According to MACE-MPA-0 (machine-learned potential), RhCo3Ni2Ga6 (space group I4/mmm) (on the lattice of RhCo3Ni2Al6) has a Voigt–Reuss–Hill shear modulus of 59.77 GPa, a Young's modulus E in the Hill approximation of 163.2 GPa, an elastic modulus C<sub>11</sub> of 310.8 GPa, an elastic modulus C<sub>12</sub> of 118.7 GPa, an elastic modulus C<sub>13</sub> of 182.3 GPa and an elastic modulus C<sub>33</sub> of 234.0 GPa. According to rVV10, C<sub>5</sub>H<sub>8</sub>F<sub>4</sub>N<sub>2</sub>O (space group C2/c) (+1.5% equibiaxial strain in (001)) has a computed minimum vertical band gap of 3.625 eV. At the MACE-MPA-0 (machine-learned potential) level, ScMnPd<sub>2</sub> (space group P4/mmm) shows a mean atomic volume of 16.2 Å³/atom. According to HSE06, Ta<sub>2</sub>Al<sub>3</sub>Ti<sub>2</sub> (space group R-3m) has a formation enthalpy of -0.08 eV/atom. According to BLYP, elpasolite Cs<sub>2</sub>NaYBr<sub>6</sub> (-0.8% equibiaxial strain in (001)) (remark: doubtful) has a m<sub>e</sub>* of 1.59 m₀. At the HSE06 level, Sc<sub>5</sub>SiTe<sub>4</sub> (space group I4/m) (+3% equibiaxial strain in (001)) shows a density of electronic states g(E) within roughly 0.2 eV on either side of the Fermi level of 0.517 states/eV per atom, an E(ε) − E(0) of 16.91 meV/atom and a mean biaxial stress (tension positive) of 3.371 GPa. According to OFR2, WTaTe<sub>4</sub> (space group Cmm2) has a computed band gap E<sub>g</sub> of 0.00 eV. At the r²SCAN+D3(BJ) level, MoSe2 (space group P21/m) shows a mean atomic volume of 21.3 Å³/atom. At the HSE06 level, RbTaP<sub>2</sub>O<sub>8</sub> (space group C2/m) (uniaxial strain ε = +0.5% along [001]) (remark: doubtful) shows a hole effective mass m<sub>h</sub>* harmonically averaged over directions of 3.552 m₀. According to BLYP, Ag4CuNiSn2 (space group Pm) (+0.5% uniaxial strain along [100]) (remark: doubtful: it relaxed to a cell whose proportions differ from the given one's by over 8%) has a mean atomic volume of 19.4 Å³/atom. At the PBEsol level, HfNbMnFe (space group F-43m) (remark: without LO-TO splitting) shows a highest Γ-point phonon frequency of 255 1/cm. At the r2SCAN level, K<sub>2</sub>TeI<sub>2</sub>Br<sub>2</sub> (space group Amm2) shows a m<sub>e</sub>* of 0.49 m₀. At the PBEsol level, Ba<sub>3</sub>SiBr<sub>2</sub> (space group Immm) shows a mean atomic volume of 37.0 Å³/atom. At the PBEsol level, AgTlGeF<sub>6</sub> (space group F-43m) shows an ε<sub>s</sub> of 11.0. At the HSEsol level, Ca<sub>2</sub>MgAg<sub>4</sub>In<sub>3</sub> (space group P-4m2) shows a computed band gap E<sub>g</sub> of 0.00 eV. At the PET-MAD-S 1.6 (machine-learned potential) level, platinum ditelluride (space group Pa-3) shows a mean atomic volume of 24.9 Å³/atom. As measured, PtTe2 (P-3m1) has a volume of 24.43 Å³/atom (diffraction). According to HSE06, indium niobate (space group Cc) has a mean atomic volume of 12.2 Å³/atom. When InNbO4 (P2/c) is measured, the volume is 11.96 Å³/atom (diffraction). According to PET-MAD-S 1.6 (machine-learned potential), CaAl2S4 (space group I4/m) has a formation enthalpy of -1.59 eV/atom. According to r2SCAN, Nb<sub>4</sub>Mn<sub>3</sub>Fe (space group Pmmm) (+1.6% (010) biaxial strain, out-of-plane dimension fixed) has a net magnetic moment μ of 0.15 μ_B/atom. At the HSE06 level, Zr<sub>2</sub>Ti<sub>4</sub>FeAs<sub>2</sub> (space group Amm2) shows a density of electronic states g(E) within roughly 0.2 eV on either side of the Fermi level of 0.633 states/eV per atom. According to PBEsol, cubic Laves phase ZrCo<sub>2</sub> (+1% equibiaxial strain in (001)) has a density of electronic states g(E) within roughly 0.2 eV on either side of the Fermi level of 1.256 states/eV per atom, an E(ε) − E(0) of 2.639 meV/atom and a mean biaxial stress (tension positive) of 3.086 GPa. According to r2SCAN, Sn<sub>4</sub>GeSiC<sub>2</sub> (space group Pm) (under an applied pressure of 8 GPa) has a mean atomic volume of 20.2 Å³/atom. At the PBEsol level, In<sub>2</sub>Ga<sub>3</sub>AlAs<sub>6</sub> (space group C222) (+3% equibiaxial strain in (001)) shows an E(ε) − E(0) of 12.00 meV/atom and a mean biaxial stress (tension positive) of 2.541 GPa. According to GFN1-xTB (tight binding), wurtzite indium nitride (+1.5% equibiaxial strain in (0001)) has an E(ε) − E(0) of 3.188 meV/atom and a mean biaxial stress (tension positive) of 1.935 GPa. According to r2SCAN, Ag2LiSbSe4 (space group I-42m) has a computed band gap E<sub>g</sub> of 0.43 eV. According to vdW-DF3-opt2, MoSn2S5Se (space group P3m1) has a density of electronic states g(E) within roughly 0.2 eV on either side of the Fermi level of 0.174 states/eV per atom. According to r²SCAN+D3(BJ), C<sub>7</sub>H<sub>5</sub>NO<sub>5</sub> (space group P-1) has a formation enthalpy of -0.45 eV/atom. According to HSE06+D3, C12H4F4Cl2Se2 (space group P-1) has a mean atomic volume of 14.0 Å³/atom. According to r2SCAN, barium digermanate (space group C2/m) has an avg. 1NN shell distance (Ge site) of 1.963 Å. According to r²SCAN+rVV10, SnTiPt<sub>2</sub>Se<sub>8</sub> (space group P2/m) has a formation enthalpy of -0.61 eV/atom. According to MS2, Ca<sub>2</sub>VO<sub>4</sub> (space group I-42d) (FM) has a strong-absorption edge at α = 10 × 10⁴ cm⁻¹ of 4.218 eV, a reflectance at 589 nm of 11.86 %, an index of refraction n for 589 nm light of 2.050, an optical extinction coefficient at a wavelength of 589 nm of 0.024, an index of refraction n for 193 nm light of 1.961 and an optical extinction coefficient at a wavelength of 193 nm of 0.974. At the PBEsol0 level, C<sub>6</sub>HF<sub>5</sub>O (space group Cc) (-3% uniaxial deformation along [100], cell otherwise fixed) shows a computed band gap E<sub>g</sub> of 4.97 eV.